Simulation summary

We ran GFN1-xTB (tight binding) on GeSi3 (P-4m2) (at 2 GPa) and found that its volume is 22.0 Å3/atom.
When Al4AsSb3 (No. 121) is calculated with LDA, the volume is 26.8 Å3/atom.
We ran MACE-MPA-0+D3(BJ) (machine-learned potential) on HfTiZr2S6Se2 (No. 8) and found that its volume is 21.8 Å3/atom.
In experiments on CuO (C2/c), the volume is 9.85 Å³/atom (diffraction). When CuO (I41/a) is calculated with PET-OMAD-S (machine-learned potential), the volume is 9.8 Å3/atom.
We ran LDA on HfNb3P4 (Pm-3m) and found that its volume is 16.0 Å3/atom.
When Li5InO4 (No. 12) is calculated with HSE06, the volume is 10.6 Å3/atom.
We ran MACE-MPA-0+D3(BJ) (machine-learned potential) on Sc3AsS2Se4 (No. 8) (uniaxially strained by +1.5% along [010]) and found that its volume is 21.8 Å3/atom.
Experimentally, unstrained SiO2 (P41212) has a volume of 14.40 Å³/atom (338 K, diffraction). We ran PBEsol on alpha-cristobalite silica (No. 92) ((110) in-plane biaxial strain of +2%) and found that its volume is 15.4 Å3/atom.
When Fr2PdPtO4 (No. 38) is calculated with PBEsol, the volume is 25.0 Å3/atom.
In experiments on Ni2B (I4/mcm) at ambient pressure, the volume is 8.82 Å³/atom (diffraction). When dinickel boride (No. 140) (at 8 GPa) is calculated with PBEsol, the volume is 8.3 Å3/atom.
We ran r2SCAN on InGa3P3Sb (No. 156) (at 3 GPa) and found that its volume is 22.8 Å3/atom.
We ran PET-OMAD-S (machine-learned potential) on In3Al3P2Sb4 (P3m1) (at 1.5 GPa) and found that its volume is 27.9 Å3/atom.
When CuGaSTe (P-3m1) is calculated with vdW-DF3-opt2, the volume is 22.7 Å3/atom.
We ran optB88-vdW on MgLaCu2 (No. 225) ((111) in-plane biaxial strain of +2.4%) and found that its volume is 20.1 Å3/atom.
When TaPt2SSe5 (No. 156) ((0001) in-plane biaxial strain of +0.8%) is calculated with HSE06+D3(BJ), the volume is 19.8 Å3/atom.
We ran PET-MAD-S 1.6 (machine-learned potential) on Ti2SiGe3 (Amm2) and found that its volume is 15.4 Å3/atom.
As measured, RbAlF4 (P4/mmm) has a volume of 14.07 Å³/atom (diffraction). When rubidium tetrafluoroaluminate (No. 123) is calculated with PBEsol, the volume is 14.2 Å3/atom.
We ran HISS on IrIn6 (No. 123) ((110) in-plane biaxial strain of -1.5%) and found that its volume is 23.3 Å3/atom.
We ran LDA on BaGa3Al (No. 107) and found that its volume is 21.4 Å3/atom.
We ran PET-OMAD-S (machine-learned potential) on Cd2HgS3 (Imm2) and found that its volume is 24.9 Å3/atom.
When BaSrAl4O8 (P-31m) is calculated with r²SCAN+D4, the volume is 13.5 Å3/atom.
We ran rigid-ion Morse (force field) on SnSiO4 (Pmn21) and found that its volume is 10.1 Å3/atom.
We ran TM on VTaSi (P4/nmm) and found that its volume is 15.3 Å3/atom.
We ran r2SCAN on LaFeRhSi2 (No. 22) and found that its volume is 17.0 Å3/atom.
Experiment gives K3Zn2F7 (I4/mmm) a volume of 14.60 Å³/atom (diffraction). When Ruddlesden-Popper K3Zn2F7 is calculated with optB88-vdW, the volume is 14.9 Å3/atom.
We ran optB88-vdW on InGa2Al3As6 (No. 156) and found that its volume is 24.8 Å3/atom.
When Sc3AlSi2 (Immm) is calculated with PBEsol, the volume is 18.3 Å3/atom.
When MgZn3Si4O12 (No. 5) is calculated with r2SCAN, the volume is 13.9 Å3/atom.
We ran optB88-vdW on Hf3TiO8 (No. 71) and found that its volume is 12.0 Å3/atom.
We ran r2SCAN on MgScCu2Ag2 (Imm2) and found that its volume is 16.7 Å3/atom.
We ran HISS on TaVIr6Al4 (No. 139) and found that its volume is 13.6 Å3/atom.
When Ba2SbO6 (No. 225) is calculated with MACE-MPA-0 (machine-learned potential), the volume is 17.2 Å3/atom.